Calculated properties

HSE06 hybrid DFT predicts that tetragonal Ba5As2OSe [P4/mmm, No. 123] (on the lattice of Ba5Sb2OSe) has a bulk elastic modulus of 28 GPa. DFT-LDA gives Ta3Mn5Co3Zn [P3m1] (remark: doubtful: it includes the strain energy of another functional's geometry) a ΔEf of -0.24 eV atom⁻¹. EAM (force field) predicts that PtTi [P4/mmm] has a V/N of 16.1 Å^3/atom. Measurements on PtTi (Pm-3m) find a volume of 16.26 Å³/atom (diffraction). r2SCAN meta-GGA gives trigonal MgCu3S3Te [P3m1, No. 156] a density of states within about 0.4 eV of the Fermi energy of 0.641 states/eV per atom. DFT (PBEsol) gives monoclinic ordered K1.5Na0.5AuSb [Pm, No. 6] a mh* (harmonic average over directions) of 0.881 m_0, a Hill shear modulus of 9.39 GPa, an aggregate Young's modulus Y (VRH) of 24.51 GPa, a νH of 0.305 and a vL (polycrystal) of 2.532 km s⁻¹. MACE-MPA-0 (machine-learned potential) predicts that cubic Cs2NaFeF6 [Fm-3m, No. 225] has a vL (polycrystal) of 3.776 km s⁻¹, a S-wave velocity of the polycrystalline material of 2.027 km s⁻¹ and a ΘD (elastic) of 257.2 K. DFT (PBEsol) predicts that orthorhombic ordered PbS0.25Se0.25Te0.5 [Imma, No. 74] (+3% shear strain between [010] and [001]) (remark: doubtful: the gap is so narrow that the bands may be inverted) has a mh* (harmonic average over directions) of 0.104 m_0. HSE06 hybrid DFT predicts that TiO2(B) has a calculated band gap of 4.44 eV. Experiment gives it a band gap of 3.0 eV (TiO2 (B), n-type). HSE06 hybrid DFT predicts that MgCdCo2Ni2In2 [P-4m2] (at 4 GPa) has a density of states within about 0.2 eV of the Fermi energy of 0.294 states/eV per atom, a spin polarization near EF of -12.22 % and a largest single-site spin moment (m_max) of 1.801 μB. DFT-LDA gives hexagonal ordered GaSb0.25P0.75 [P63mc, No. 186] a V/N of 21.8 Å^3/atom. r2SCAN meta-GGA gives rhombohedral Pb3HgSe2Te2 [R-3m, No. 166] a calculated band gap of 0.42 eV. DFT (PBEsol) predicts that tetragonal NbW2Al [I41/amd, No. 141] has a vL (polycrystal) of 4.859 km s⁻¹, a S-wave velocity of the polycrystalline material of 2.193 km s⁻¹ and a ΘD (elastic) of 293.0 K.